Static dielectric constant: theory against experiment

### PrAlO3 (R-3c)
| source | value | notes |
|---|---|---|
| hybrid DFT (HSE06) | 23.5 | calculated |
| DFT (r2SCAN) | 23.6 | calculated |
| DFT-PBE | 26.7 | calculated |
| HSEsol | 22 | calculated |
| r²SCAN+D3 | 22.8 | calculated |
| DFT (LDA) | 22.8 | calculated |
| PBE0 | 23.4 | calculated |
| DFT-PBEsol | 24.3 | calculated |
| expt. | 23.2 | ceramic, at 10 GHz |
| expt. | 25 | - |
| expt. | 23 | perovskite, ceramic, at microwave frequency |

### ZnTa2O6 (Pbcn)
| source | value | notes |
|---|---|---|
| r²SCANh | 38.5 | calculated |
| DFT (r2SCAN) | 40.4 | calculated |
| hybrid DFT (HSE06) | 39.2 | calculated |
| expt. | 38 | ceramic, microwave frequency |

### Bi12SiO20 (I23)
| source | value | notes |
|---|---|---|
| r²SCANh | 43.5 | calculated |
| DFT (r2SCAN) | 41.7 | calculated |
| hybrid DFT (HSE06) | 52.8 | calculated |
| expt. | 56 | - |
| expt. | 55 | - |
| expt. | 48.2 | 295 K |

### farringtonite Mg3(PO4)2 (P21/c)
| source | value | notes |
|---|---|---|
| DFT (r2SCAN) | 5.24 | calculated |
| expt. | 5.9 | polycrystal, 96.51% dense, dielectric measurement at 1 MHz |